{"compound": "RbBrCl2", "space_group": "R-3m", "system": "+1% biaxial strain in the (0001) plane", "method": "DFT-PBEsol", "mean electron effective mass [m_e]": 0.96}
{"compound": "cubic Co2Pu", "space_group": "Fd-3m", "measured": "volume = 14.55 Å³/atom (diffraction)", "method": "DFT (r2SCAN)", "remark": "doubtful: the cell isn't fully relaxed", "volume [Å³/atom]": 14.6}
{"compound": "orthorhombic Ga3In5N8", "space_group": "C222", "method": "hybrid DFT (HSE06)", "computed band gap [eV]": 1.32}
{"compound": "trigonal SbTeBr", "space_group": "P3m1", "method": "r2SCAN+D3(BJ)", "onset of strong absorption (10 per μm) [eV]": 1.787, "reflectance at 589 nm [%]": 41.34, "refractive index at 589 nm": 4.415, "extinction coefficient at 589 nm": 0.887, "refractive index at 193 nm": 0.751, "extinction coefficient at 193 nm": 1.614}
{"compound": "NiTa2O6", "space_group": "Cmmm", "method": "rMGGAC", "remark": "not the ground state", "computed band gap [eV]": 1.77}
{"compound": "MgGeTe2", "space_group": "P4/mmm", "method": "DFT-PBEsol", "shear modulus (Hill average) [GPa]": 36.16, "Young's modulus (Hill average) [GPa]": 88.71, "elastic constant C11 [GPa]": 101.2, "elastic constant C12 [GPa]": 46.16, "elastic constant C13 [GPa]": 12.88, "elastic constant C33 [GPa]": 140.4}
{"compound": "Nb4W2CoCu", "space_group": "R-3m", "method": "DFT (r2SCAN)", "net magnetic moment [μB/atom]": 0.17}
{"compound": "triclinic C5H9NO3S", "space_group": "P1", "measured": "volume = 9.70 Å³/atom (298 K, diffraction)", "method": "rVV10", "volume [Å³/atom]": 9.1}
{"compound": "monoclinic ReTa4Te10", "space_group": "Cm", "method": "HISS", "density of states within about 0.4 eV of the Fermi level [states/eV per atom]": 0.312}
{"compound": "Mo3Ge", "space_group": "P63/mmc", "method": "DFT-PBEsol", "volume [Å³/atom]": 15.0}
{"compound": "triclinic BiScSe3", "space_group": "P-1", "system": "with the lattice vectors of ScBiS3", "method": "DFT (r2SCAN)", "mean electron effective mass [m_e]": 1.22}
{"compound": "trigonal In5Cu3Co2", "space_group": "P3m1", "method": "PBEsol+DMFT", "computed band gap [eV]": 0.00}